Computed values

According to PBEsol, tetragonal Ag4Pd2Ca (I4/mmm) (remark: without LO-TO splitting) has a highest-frequency Γ mode without LO–TO splitting of 229 cm^-1.
At the PBEsol+DMFT level, tetragonal RhIr2Fe (I-4m2) shows a maximum dynamically screened moment of a d shell in the paramagnetic state of 1.901 μB, a largest instantaneous d-shell magnetic moment of 2.465 μB and a m*/m_band of 2.691.
At the HSE06 level, monoclinic SnPb4S5 (C2/m) shows a mean S-site bond distance (CN = 6) of 2.970 angstrom.
At the BEEF-vdW level, Sc2ZnIn (Fm-3m) shows a lowest zone-centre optic mode frequency (negative when imaginary) of 123.6 cm^-1.
According to r2SCAN, CuKCs2F6 double perovskite ((111) in-plane biaxial strain of -2.4%, no out-of-plane cell relaxation) has a total magnetic moment per atom of 0.20 Bohr magnetons per atom.
According to LAK, tetragonal MoW2B2 (P4/mbm) has a mean density of states in a window of roughly ±0.2 eV centred on E_F of 0.393 states/eV per atom.
At the PET-OMat-S (machine-learned potential) level, rhombohedral ZnNa4P2 (R-3m) shows a second-order elastic constant C44 of 6.59 GPa, a highest Gamma-point phonon wavenumber of the calculated cell of 413.1 cm^-1, a Poisson's ratio from the Hill-averaged bulk and shear moduli of 0.270, a longitudinal wave velocity of the polycrystalline aggregate of 4.471 km s⁻¹, an aggregate shear-wave velocity V_S of 2.511 km s⁻¹ and an elastic-constant Debye temperature T_D of 283.5 K.
According to rMS-RPBEl, hexagonal RuNbSi (P-6m2) has a formation energy per atom of -0.56 eV atom⁻¹.
According to MACE-MPA-0 (machine-learned potential), Sr2STe (R-3m) has a volume of 32.6 A^3/atom.
At the PET-OMat-S (machine-learned potential) level, trigonal HfNi2As2 (P-3m1) (remark: without LO-TO splitting) shows a highest-frequency Γ mode without LO–TO splitting of 284 cm^-1.
According to PBEsol, trigonal KSbS2 (P-3m1) has a calculated E_g of 0.64 eV. When KSbS2 (C2/c) is measured, the band gap is 1.67 eV (polycrystal, 300 K, database entry flagged as not calculated).
According to evGW0@r2SCAN, BaSiTeO6 (P-6c2) has a calculated E_g of 6.49 eV.
At the PET-OMAD-S (machine-learned potential) level, tetragonal Ga2PBi (I-42d) shows a directionally averaged lattice thermal conductivity κ_L at 300 K of 7.952 W/m-K, a lattice thermal conductivity κ_⊥ (normal to c) at 300 K of 8.330 W/m-K, a lattice thermal conductivity κ_L along c at 300 K of 7.195 W/m-K and a direction-averaged lattice contribution to the thermal conductivity at 300 K with every element isotopically pure of 8.016 W/m-K.
At the r2SCAN level, trigonal VTi3C2Si2 (P3m1) (keeping the Ti3VC2Ge2 lattice) shows a basal-plane resistivity due to electron-phonon scattering at 300 K of 40.73 μΩ cm, a ρ_c (phonon-limited, 300 K) of 59.70 μΩ cm and an electron mean free path at 300 K of 3.330 nm.
At the r2SCAN level, BaMgC2O6 (R-3) shows a density ρ of 3.840 g/cc, an average nearest-neighbor distance of 1.515 angstrom, a lattice parameter a of 5.030 angstrom, a c of 16.67 angstrom and a mean Ba-site bond distance (CN = 6) of 2.821 angstrom. When BaMgC2O6 (norsethite) is measured, the density is 3.837 g/cm³.
According to PET-OMat-S (machine-learned potential), triclinic MoLuO4Cl (P-1) (ε_biax = -1% in the (001) plane) has a total energy per atom referenced to zero strain of 1.547 meV atom⁻¹ and a ⟨σ_∥⟩ (tension positive) of -1.501 GPa.